We ran r2SCAN+U on dipotassium hexafluoronickelate (K2NiF6) [Fm-3m] and found that its magnetic moment is 0.00 μB per atom.

When spinel cadmium indium selenide is calculated with r²SCAN, the formation energy is -0.72 eV per atom.

We ran HSE on KNaZn2P2 [P-3m1] and found that its computed band gap is 1.73 eV.

We ran DD-r2SCANH with spin-orbit coupling on Fe2SeS3 [P2_1] and found that its computed band gap is 1.20 eV.

We ran r²SCAN on Ba2AuScO4 [P4/mmm] and found that its volume is 17.7 Å³ per atom.

We ran r²SCAN on NiV2O6 [P21/c] and found that its computed band gap is 1.27 eV.

When Rb2I3Br3 [Pmn2_1] (start: HSE06) is calculated with G0W0@HSE06 with spin-orbit coupling, the computed band gap is 3.95 eV.

We ran r²SCAN on LiPrSn [P6_3mc] and found that its formation energy is -0.77 eV per atom.

We ran GGA-PBE on HfMo [Pm-3m] and found that its magnetic moment is 0.00 μB per atom.

We ran r2SCAN+D3 on bismuth selenide iodide (BiSeI) [Pnma] and found that its formation energy is -0.49 eV per atom. Measurements on it find a formation enthalpy of -102.4 kJ/mol (powder, 298 K, EMF with an ionic-liquid electrolyte).

When rock salt nickelous oxide (start: HSE06) is calculated with spin-polarised G0W0@HSE06 (with PBEsol+U's spin-orbit coupling added), the band gap by G0W0 from HSE06 with spin-orbit coupling is 5.00 eV, the splitting of the conduction edge between the spins by G0W0 from HSE06 with spin-orbit coupling is 0.00 eV and the margin from the conduction edge up to the lowest empty d level by G0W0 from HSE06 with spin-orbit coupling is 0.55 eV.

We ran r2SCAN+U on Mn2TeO6 [P4_2/mnm] and found that its density is 5.61 g/cm³. As measured, Mn2TeO6 (P42/mnm) has a density of 5.69 g/cm³ (trirutile, powder, 293 K, pycnometry).

When Zn3MnO4 [Pmn2_1] is calculated with r2SCAN+U, the volume is 12.2 Å³ per atom.

When Mg2CoNi3 [P6_3/mmc] is calculated with GGA-PBE, the magnetic moment is 0.33 μB per atom.

We ran r²SCAN on caesium permanganate (CsMnO4) [I4_1/amd] (spin-paired calculation) and found that its volume is 19.1 Å³ per atom. Measurements on CsMnO4 (Pnma) find a volume of 19.32 Å³/atom (diffraction).

We ran GGA-PBE on GdCoO2 [R-3m] and found that its formation energy is -2.13 eV per atom.

When chromic anhydride (CrO3) [Ama2] is calculated with HSE, the computed least direct gap is 3.49 eV. Measurements on CrO3 (Ama2) find an optical gap of 2.0 eV (crystalline).

When ScICl [C2/m] is calculated with r2SCAN+rVV10, the formation energy is -1.79 eV per atom.

When Ca3Mn3SnGe2 [P-62m] is calculated with r²SCAN, the largest atomic moment is 4.21 μB, the magnetisation is 0.29 T, the size of the spin polarisation at Fermi level is 7 % and the lead of parallel spins over the best other order is -124.8 meV per magnetic atom.

When UCoIrAlSi [P4/nmm] is calculated with r²SCAN, the magnetic moment is 0.00 μB per atom.

When CrMnSb [P4_2/mmc] is calculated with r²SCAN, the computed least direct gap is 0.59 eV.

We ran r2SCAN+rVV10 on HgBeF4 [I4_1/amd] and found that its formation energy is -2.57 eV per atom.

When LiMg4GaO6 [C2/m] is calculated with HSE, the computed least direct gap is 6.20 eV and the density is 4.12 g/cm³.

We ran r2SCAN+U on FeB2O4 [I-4] and found that its density is 3.94 g/cm³ and its energy above competing phases is 53 meV/atom.